{"compound": "As2 Cs2 O7 Sr1", "space_group": "C2/c", "method": "r²SCAN + spin-orbit coupling", "r2SCAN gap with the coupling [eV]": 4.65}
{"compound": "HfNiGe2", "space_group": "P4/nmm", "method": "r²SCAN", "bulk modulus [GPa]": 136}
{"compound": "Sr2Fe2F10·H2O", "space_group": "Cmce", "lab value": "volume = 12.35 Å³/atom (diffraction)", "method": "r²SCAN+U", "volume [Å³ per atom]": 12.3}
{"compound": "F6 Ga1 Gd1", "space_group": "R-3", "method": "r²SCAN", "mean Bader charge (Gd) [e]": 2.40, "mean Bader charge (Ga) [e]": 2.23, "mean Bader charge (F) [e]": -0.77}
{"compound": "FeRu", "space_group": "P4/mmm", "method": "HSE", "theoretical band gap [eV]": 0.00}
{"compound": "Au2 Ca5 Sb5", "space_group": "C2/m", "method": "r²SCAN+rVV10", "reflectance (450 nm) [%]": 47, "reflectance (550 nm) [%]": 44, "reflectance (633 nm) [%]": 40, "reflectance (650 nm) [%]": 41}
{"compound": "Sr2CaLaS4", "space_group": "P2/m", "method": "r²SCAN+rVV10", "interband ε2 (3 eV)": 0.20, "interband ε2 (5 eV)": 4.3}
{"compound": "Al2 Sc1 Zr2", "space_group": "P4/mbm", "method": "r²SCAN", "reflectance (450 nm) [%]": 39, "reflectance (550 nm) [%]": 42, "reflectance (633 nm) [%]": 46, "reflectance (650 nm) [%]": 47}
{"compound": "Mo1 Zn1 Zr2", "space_group": "P4/mmm", "method": "r²SCAN", "resistivity times mean free path along worst axis [×10⁻¹⁶ Ω m²]": 12.5}
{"compound": "La4 Rh1", "space_group": "I4_1/amd", "method": "r²SCAN", "nearest neighbours (La–Rh) [Å]": 2.74}
{"compound": "ZnV2O6 (zinc metavanadate)", "space_group": "C2/c", "lab value": "ZnV2O6 (C2): volume = 11.07 Å³/atom (diffraction)", "method": "r²SCAN", "volume [Å³ per atom]": 10.3}
{"compound": "C3H5N5O6", "space_group": "P-1", "method": "r²SCAN+rVV10 shifted to the HSE06 gap", "refractive index at 589 nm (at 35° from c)": 1.61, "refractive index at 589 nm (at 49° from a)": 1.93, "refractive index at 589 nm (at 54° from b)": 2.06}